Simulation summary

r2SCAN meta-GGA predicts that ordered Ge0.125Si0.875 (Pm, #6) (ε_[001] = +1.2%, uniaxial) has a cell length a of 6.354 angstrom, a b lattice parameter of 3.838 angstrom, a lattice constant c of 6.741 angstrom, a volumetric mass density of 2.719 g/cm^3, an average distance from each atom to its closest neighbor of 2.362 angstrom and a shortest center-to-vertex distance in the Ge coordination polyhedron of 2.386 angstrom. r2SCAN meta-GGA gives NbP (I41md, #109) a cell length a of 3.336 angstrom, a lattice constant c of 11.45 angstrom, a volumetric mass density of 6.457 g/cm^3, an average distance from each atom to its closest neighbor of 2.537 angstrom, a shortest center-to-vertex distance in the Nb coordination polyhedron of 2.537 angstrom and a longest Nb–X distance (X = first-shell neighbor) of 2.543 angstrom. As measured, it has a = 3.325, c = 11.38 Å (NbP type, room-temperature phase) and a density of 6.5 g/cm³ (tetragonal, 298 K). DFT (PBEsol) gives ordered In0.5Ga0.5N (Cm, #8) (ε_[001] = -1%, uniaxial) a cell length a of 12.41 angstrom, a b lattice parameter of 3.352 angstrom, a lattice constant c of 7.931 angstrom, a volumetric mass density of 6.643 g/cm^3, an average distance from each atom to its closest neighbor of 2.007 angstrom and a shortest center-to-vertex distance in the Ga coordination polyhedron of 1.908 angstrom. DFT (PBEsol) gives Na2HCl (R-3m, #166) (+1% equibiaxial strain in (0001)) a cell length a of 3.759 angstrom, a lattice constant c of 18.19 angstrom, a volumetric mass density of 1.845 g/cm^3, an average distance from each atom to its closest neighbor of 2.603 angstrom, a shortest center-to-vertex distance in the H coordination polyhedron of 2.554 angstrom and a longest H–X distance (X = first-shell neighbor) of 2.554 angstrom. DFT (PBE) gives ZrGeSi2O8 (P2/m, #10) (-2% equibiaxial strain in (100)) a cell length a of 4.562 angstrom, a b lattice parameter of 2.832 angstrom, a lattice constant c of 8.821 angstrom, a volumetric mass density of 5.072 g/cm^3, an average distance from each atom to its closest neighbor of 1.837 angstrom and a shortest center-to-vertex distance in the Si coordination polyhedron of 1.795 angstrom. DFT (PBE) gives Fe2Co2PtNi (P4mm) (+2.4% biaxial strain in the (001) plane) a cell length a of 2.938 angstrom, a lattice constant c of 8.547 angstrom, a volumetric mass density of 10.88 g/cm^3, an average distance from each atom to its closest neighbor of 2.472 angstrom, a shortest center-to-vertex distance in the Fe coordination polyhedron of 2.412 angstrom and a longest Fe–X distance (X = first-shell neighbor) of 2.508 angstrom. r2SCAN meta-GGA predicts that Sc3HfIr8 (R3m, #160) has a cell length a of 5.202 angstrom, a lattice constant c of 25.48 angstrom, a volumetric mass density of 15.44 g/cm^3 and an average distance from each atom to its closest neighbor of 2.740 angstrom. DFT (PBEsol) gives ScCrH2 (Pmmm, #47) (ε_[001] = +1%, uniaxial) a cell length a of 2.968 angstrom, a b lattice parameter of 3.167 angstrom, a lattice constant c of 4.275 angstrom, a volumetric mass density of 4.091 g/cm^3, an average distance from each atom to its closest neighbor of 1.814 angstrom and a shortest center-to-vertex distance in the H coordination polyhedron of 1.758 angstrom. DFT (PBEsol) predicts that Sc2ZnSi (P4/mmm, #123) (6 GPa) has a cell length a of 3.270 angstrom, a lattice constant c of 6.186 angstrom, a volumetric mass density of 4.604 g/cm^3, an average distance from each atom to its closest neighbor of 2.779 angstrom, a shortest center-to-vertex distance in the Si coordination polyhedron of 2.776 angstrom and a longest Si–X distance (X = first-shell neighbor) of 3.270 angstrom. DFT (PBE) predicts that Hf6CoBi2 (P-62m) (-1.5% biaxial strain in the (0001) plane) has a cell length a of 7.746 angstrom, a lattice constant c of 3.683 angstrom, a volumetric mass density of 13.43 g/cm^3, an average distance from each atom to its closest neighbor of 2.823 angstrom, a shortest center-to-vertex distance in the Hf coordination polyhedron of 2.586 angstrom and a longest Hf–X distance (X = first-shell neighbor) of 3.683 angstrom. Measurements on unstrained Hf6CoBi2 (P-62m) find a = 7.778, c = 3.626 Å (polycrystal, powder XRD). PBE+U gives Sr3ZnV2O9 (P-3m1, #164) a cell length a of 5.550 angstrom and a lattice constant c of 6.835 angstrom. DFT (PBEsol) gives Ti5Ge3 (P63/mcm, #193) (+1% equibiaxial strain in (0001)) a cell length a of 7.576 angstrom, a lattice constant c of 5.131 angstrom, a volumetric mass density of 5.955 g/cm^3, an average distance from each atom to its closest neighbor of 2.584 angstrom, a shortest center-to-vertex distance in the Ge coordination polyhedron of 2.590 angstrom and a longest Ge–X distance (X = first-shell neighbor) of 3.063 angstrom. Experimentally, unstrained Ti5Ge3 (D8_8, P63/mcm) has a = 7.563, c = 5.228 Å. PBE+U predicts that Ba4Fe3F14 (P-62m, #189) has a cell length a of 7.216 angstrom and a lattice constant c of 7.586 angstrom. r2SCAN meta-GGA predicts that cuprostibite (Cu2Sb) has a cell length a of 4.001 angstrom, a lattice constant c of 6.055 angstrom, a volumetric mass density of 8.527 g/cm^3, an average distance from each atom to its closest neighbor of 2.592 angstrom, a shortest center-to-vertex distance in the Cu coordination polyhedron of 2.567 angstrom and a longest Cu–X distance (X = first-shell neighbor) of 2.836 angstrom. In experiments on it, a = 4, c = 6.103 Å (C38 type, tetragonal, X-ray diffraction) and the density is 8.339 g/cm³. DFT (PBEsol) gives NiAs-type TiS a cell length a of 3.208 angstrom, a lattice constant c of 6.416 angstrom, a volumetric mass density of 4.642 g/cm^3, an average distance from each atom to its closest neighbor of 2.450 angstrom, a shortest center-to-vertex distance in the S coordination polyhedron of 2.450 angstrom and a longest S–X distance (X = first-shell neighbor) of 2.450 angstrom. As measured, it has a = 3.299, c = 6.38 Å (NiAs type, 298 K) and a density of 4.57 g/cm³ (x-ray). DFT (PBEsol) gives Si3GeSn2 (Cm, #8) (ε_[001] = -2.25%, uniaxial) a cell length a of 21.39 angstrom, a b lattice parameter of 4.160 angstrom, a lattice constant c of 7.005 angstrom, a volumetric mass density of 4.455 g/cm^3, an average distance from each atom to its closest neighbor of 2.445 angstrom and a shortest center-to-vertex distance in the Sn coordination polyhedron of 2.525 angstrom. DFT (PBE) gives Cr4Tl13Sb4 (I-4m2, #119) a cell length a of 9.589 angstrom and a lattice constant c of 13.35 angstrom. PBE+D3(BJ) predicts that ZrSnS2Se2 (Pm, #6) has a cell length a of 5.944 angstrom, a b lattice parameter of 3.680 angstrom, a lattice constant c of 6.568 angstrom, a volumetric mass density of 4.994 g/cm^3, an average distance from each atom to its closest neighbor of 2.581 angstrom and an angle β between the conventional lattice vectors a and c of 91.11 deg. DFT (PBEsol) predicts that MnB2 (P6/mmm) (-3% biaxial strain in the (0001) plane) has a cell length a of 2.898 angstrom, a lattice constant c of 2.961 angstrom, a volumetric mass density of 5.903 g/cm^3, an average distance from each atom to its closest neighbor of 1.860 angstrom, a shortest center-to-vertex distance in the Mn coordination polyhedron of 2.234 angstrom and a longest Mn–X distance (X = first-shell neighbor) of 2.234 angstrom. As measured, unstrained MnB2 (P6/mmm) has a = 3.009, c = 3.039 Å. As measured, unstrained MnB2 (hexagonal, P6/mmm) has a density of 5.34 g/cm³ (theoretical density from lattice). r²SCAN+rVV10 predicts that Zn3GeO4 (R3m, #160) (+0.5% equibiaxial strain in (0001)) has a cell length a of 3.307 angstrom, a lattice constant c of 30.75 angstrom, a volumetric mass density of 5.692 g/cm^3, an average distance from each atom to its closest neighbor of 1.968 angstrom, a shortest center-to-vertex distance in the Ge coordination polyhedron of 1.939 angstrom and a longest Ge–X distance (X = first-shell neighbor) of 1.997 angstrom. DFT (PBEsol) predicts that Cd3Se3O10 (P21, #4) (-1.5% equibiaxial strain in (010)) has a cell length a of 8.266 angstrom, a b lattice parameter of 5.437 angstrom, a lattice constant c of 10.58 angstrom, a volumetric mass density of 5.413 g/cm^3, an average distance from each atom to its closest neighbor of 1.798 angstrom and a shortest center-to-vertex distance in the O coordination polyhedron of 1.655 angstrom. Measurements on Cd3Se3O10 (P21) find a = 8.303, b = 5.338, c = 10.848 Å (diffraction, on the paper's own axes). PBE+U predicts that MgNi2F8 (I422, #97) has a cell length a of 5.124 angstrom and a lattice constant c of 9.735 angstrom. PBE+D3(BJ) predicts that PbHgSeTe (P63mc, #186) (+0.8% equibiaxial strain in (0001)) has a cell length a of 4.431 angstrom, a lattice constant c of 16.68 angstrom, a volumetric mass density of 7.194 g/cm^3, an average distance from each atom to its closest neighbor of 2.818 angstrom, a shortest center-to-vertex distance in the Se coordination polyhedron of 2.616 angstrom and a longest Se–X distance (X = first-shell neighbor) of 2.616 angstrom. rVV10 predicts that GeBi2S2Te2 (R3m, #160) (1.5 GPa) has a cell length a of 4.163 angstrom, a lattice constant c of 39.12 angstrom, a volumetric mass density of 6.870 g/cm^3, an average distance from each atom to its closest neighbor of 2.877 angstrom, a shortest center-to-vertex distance in the Te coordination polyhedron of 3.110 angstrom and a longest Te–X distance (X = first-shell neighbor) of 3.143 angstrom.